First-principles data

formula & space group & system & experiment & functional & remark & result \\
\hline
beta-Be$_{3}$N$_{2}$ & - & -1.2% biaxial strain in the (0001) plane & unstrained Be3N2 (Ia-3): volume = 6.75 Å³/atom (diffraction) & HSE & - & volume 6.6 Å³/atom \\
Sc$_{2}$SiSe & P4/mmm, No. 123 & - & - & GGA-PBEsol & - & volume 19.6 Å³/atom \\
SnGe$_{3}$ & P-4m2, No. 115 & -0.5% biaxial strain in the (001) plane & - & PET-OMAD-S (machine-learned potential) & - & energy relative to the unstrained cell 0.313 meV/atom; mean in-plane stress, positive in tension -0.392 GPa \\
Sb$_{2}$Ga$_{2}$PAs$_{3}$ & Pmm2, No. 25 & - & - & r²SCAN & - & theoretical band gap 0.00 eV \\
Ir$_{5}$RhSi$_{4}$ & C2/m, No. 12 & +3.6% biaxial strain in the (001) plane, other dimensions held & - & PET-OMat-S (machine-learned potential) & - & lowest optical phonon at the zone centre (negative if imaginary) 58.37 cm⁻¹ \\
Be$_{2}$Zn & Fd-3m, No. 227 & - & - & r²SCAN & - & electron-phonon coupling constant λ 0.247; electrons' mean free path at 300 K 20.88 nm \\
ZrHfPt & P4/nmm & - & - & GGA-PBEsol & - & volume 19.1 Å³/atom \\
CdMg$_{2}$STe$_{2}$ & C222, No. 21 & - & - & GGA-PBEsol & - & mean electron effective mass 0.12 m_e \\
B19 VPt & Pmma, No. 51 & +1.6% uniaxial strain along [010] & - & HSE & without LO-TO splitting & highest zone-center phonon frequency 236 cm-1 \\
SrTiPd2Al & I-4m2 & on the lattice of SrScPd2Al & - & PBEsol+DMFT & - & largest lasting moment of a d shell in the paramagnet 0.691 μB; largest instantaneous moment of a d shell 1.768 μB; mass enhancement of the quasiparticles 1.375 \\
InAlSTe & Pm, No. 6 & - & - & LDA & doubtful: it includes the strain energy of another functional's geometry & formation energy -0.47 eV/atom \\
Cd4HgSSe4 & R3m & - & - & r2SCAN+SOC & - & mean electron effective mass 0.06 m_e \\
OsSi$_{4}$As$_{4}$ & P1, No. 1 & - & - & GGA-PBEsol & - & volume 18.7 Å³/atom \\
CdHgC$_{4}$N$_{4}$SeS$_{3}$ & P1, No. 1 & - & - & GGA-PBEsol & - & static dielectric constant 5.7 \\
NbRh$_{2}$ & P6$_{3}$/mmc, No. 194 & - & - & r²SCAN & - & phonon-limited resistivity at 300 K 73.5 μΩ cm \\
Fr$_{2}$BaPbF$_{6}$ & R3, No. 146 & - & - & N12 & - & volume 23.8 Å³/atom \\
TlMgGaCl$_{6}$ & P312, No. 149 & - & - & r2SCAN+SOC & - & theoretical smallest direct gap 3.593 eV \\
SnHf2SiO8 & C2/m & - & - & r²SCAN & - & theoretical band gap 2.66 eV \\
BeHgZn2Te4 & P-4m2 & - & - & GGA-PBEsol & - & bulk modulus 50 GPa \\
TiNb5 & P-6m2 & - & - & PET-OMat-S (machine-learned potential) & - & highest zone-centre vibration of the computed cell 251.9 cm⁻¹ \\
CuNi$_{2}$Si & I4/mcm, No. 140 & on the lattice of PtNi2Si & - & r²SCAN & - & density of states within about 0.4 eV of the Fermi level 0.549 states/eV per atom \\
Au$_{2}$AgGa$_{2}$ & P-3m1, No. 164 & - & - & PBEsol+SOC & - & density of states within about 0.2 eV of the Fermi level 0.288 states/eV per atom \\
Cr3Si-type Mo$_{3}$Pt & - & - & a = 4.987 Å (diffraction) & r²SCAN & - & density 12.91 g/cm³; mean distance to the nearest neighbour 2.569 Å; lattice constant a 4.990 Å; mean distance from the Mo site to its 14 nearest neighbours 2.900 Å \\
2H-SnS2 & P-3m1 & -1.6% biaxial strain in the (10-10) plane & - & r2SCAN+D3(BJ) & - & lowest optical phonon at the zone centre (negative if imaginary) 206.6 cm⁻¹ \\
La$_{2}$AlSi$_{2}$ & Immm, No. 71 & on the lattice of La2InSi2 & - & HSE & - & theoretical band gap 0.00 eV \\
BSi2As & I-42d & +1.5% biaxial strain in the (001) plane & - & B3PW91 & - & volume 16.6 Å³/atom \\
CoWF$_{6}$ & R-3, No. 148 & - & - & PET-OMat-S (machine-learned potential) & - & volume 14.8 Å³/atom \\
LaCaCu$_{2}$Ga$_{2}$ & P-3m1, No. 164 & - & - & HSE & - & theoretical band gap 0.00 eV \\
Pt3Al & Pm-3m & - & - & LDA & without LO-TO splitting & highest zone-center phonon frequency 225 cm-1 \\
AgSr$_{2}$Br$_{5}$ & C2/c, No. 15 & - & - & GGA-PBEsol & - & bulk modulus 33 GPa \\
Na$_{2}$Al$_{2}$OSe$_{3}$ & C2, No. 5 & - & - & r2SCAN+D4 & - & formation energy -1.58 eV/atom \\
BaCaSi$_{4}$ & P-3m1, No. 164 & - & - & r²SCAN & - & resistivity times mean free path, ρλ (along c) 47.18 10⁻¹⁶ Ω m² \\